Calculated properties

compound; symmetry; system; theory; mean atomic volume [A^3/atom]; experiment
MgZnSi₂N₄; I-4, tetragonal; -; PET-MAD-S 1.6 (machine-learned potential); 10.4; -
ScGe₂NbO₈; I-4, tetragonal; -; PET-MAD-S 1.6+D3(BJ) (machine-learned potential); 9.9; -
IrRhZnAl; F-43m; -; r²SCAN; 13.3; -
Rb₂MnI₄; I4/mmm, tetragonal; -; GGA-PBEsol; 40.9; -
TeO₂; C2, monoclinic; at p = 6 GPa; PET-OMat-S (machine-learned potential); 13.9; TeO2 (P41212) at ambient pressure: volume 14.66 Å³/atom (diffraction)
Nb₃AsP₂; P-6m2, hexagonal; -; r2SCAN+SOC; 16.5; -
Cs₂CdSeS; Ima2, orthorhombic; -; rev-vdW-DF2; 37.5; -
YAgP; P-6m2, hexagonal; -; LDA; 18.8; -
Ca₂HfNbN₄; P2/m, monoclinic; -; MACE-MPA-0 (machine-learned potential); 12.8; -
Ru₂Al₇; P-31m, trigonal; -; r²SCAN; 14.7; -
SiCl₃; R-3, rhombohedral; at p = 2 GPa; PET-OMAD-S+D3(BJ) (machine-learned potential); 23.5; -
MgLuPdAg; F-43m, cubic; -; r2SCAN+D3(BJ); 18.7; -